Simulation summary

orthorhombic GaCrIr₂O₈ (Immm) by PBEsol+SOC → calculated energy band gap 0.00 eV
orthorhombic InZnAgZr (Cmm2) by PBEsol → average volume per atom 18.3 Å3/atom
Li3Lu3ZnAg2 (P-6) by SevenNet-l3i5 (machine-learned potential) → shear sound speed (polycrystalline) 1.512 km/s, elastic-constant Debye temperature T_D 184.8 K
Sr2IrGe (R3m), on the lattice of Sr2NiGe by PBEsol (remark: doubtful) → Drude plasma frequency for light polarized along c 2.293 eV, (ρλ)_c 37.71 10⁻¹⁶ Ω m²
cubic monocalcium aluminate (Fd3̄m) by r²SCAN → average volume per atom 10.8 Å3/atom [experiment: CaAl2O4 (P21/c): volume 12.73 Å³/atom (diffraction)]
trigonal InMgTlCl₆ (P312) by PET-MAD-S 1.6 (machine-learned potential) → single-crystal elastic constant C44 7.38 GPa, ν_H 0.320, polycrystalline longitudinal elastic wave velocity v_l 3.001 km/s, shear sound speed (polycrystalline) 1.544 km/s, elastic-constant Debye temperature T_D 166.4 K
hexagonal ZnW₄GeC₂ (P6̄m2) by rSCAN → average volume per atom 13.2 Å3/atom
TlNbO4 (Pnc2), on the lattice of InNbO4 by AK13 → average ε_∞ 5.557, isotropically averaged refractive index n(λ → ∞) 2.357
ScInAl2N4 (R3m), +1.5% biaxial strain in the (0001) plane, other dimensions held by HSE06 → calculated energy band gap 2.76 eV
monoclinic SiGe (P2₁), -2% uniaxial deformation along [100] by r²SCAN → static dielectric constant κ 21.6
orthorhombic YHfB₄ (Pmmm) by WC → calculated energy band gap 0.00 eV
Sr2Au2PAs (P-6m2) by vdW-DF-C09 → minimum optical phonon frequency ω_min at the Γ point (imaginary modes negative) 48.47 1/cm
tetragonal Cs₂SI₄ (I4/mmm) by HSE06 → calculated energy band gap 2.61 eV
hexagonal Ta₃C₂Si (P6₃/mmc) by r²SCAN → density of states N(E) averaged over approximately E_F ± 0.4 eV 0.436 states/eV per atom
Hf4CuN2S (P-6m2) by optB88-vdW → average volume per atom 14.7 Å3/atom
trigonal Ga₃InTe₃Se (P3m1), ε_biax = -1.5% in the (0001) plane by HSE06+D3 → calculated energy band gap 1.30 eV